Simulation summary

[GGA-PBE] HfRu2IrO8 (Pmmm), +3% biaxial strain in the (100) plane: volume = 11.8 Å³/atom
[LDA] ordered AlP0.5As0.5 (P3m1, no. 156), uniaxial strain ∥ [11-20]: +0.5%: volume = 21.2 Å³/atom
[GGA-PBEsol] cubic perovskite calcium titanate, pressure: 2.5 GPa: volume = 11.2 Å³/atom; vs experiment: CaTiO3 (Pnma) at ambient pressure: volume 11.18 Å³/atom (298 K, diffraction)
[GGA-PBEsol] Y2SiGeO7 (Cm, no. 8): volume = 13.5 Å³/atom
[GGA-PBEsol] SrZn2Ge2 (I4/mmm, no. 139), pressure: 1 GPa: volume = 19.6 Å³/atom
[r²SCAN] NiAs-type titanium arsenide (P63/mmc, no. 194): volume = 17.6 Å³/atom
[GGA-PBE] ordered CsI0.75Br0.25 (Im-3m, no. 229), pressure: 1.5 GPa: volume = 43.9 Å³/atom
[r²SCAN] anatase TiO2 (I41/amd): volume = 11.5 Å³/atom; vs experiment: volume 11.17 Å³/atom (diffraction)